Simulation summary

compound; symmetry; method; volume [Å³/atom]; experimental value
Ti3Ge2; P4/mbm; r2SCAN; 16.0; -
CdSb-type zinc monoarsenide; -; r2SCAN; 19.4; volume 19.46 Å³/atom (100 K, diffraction)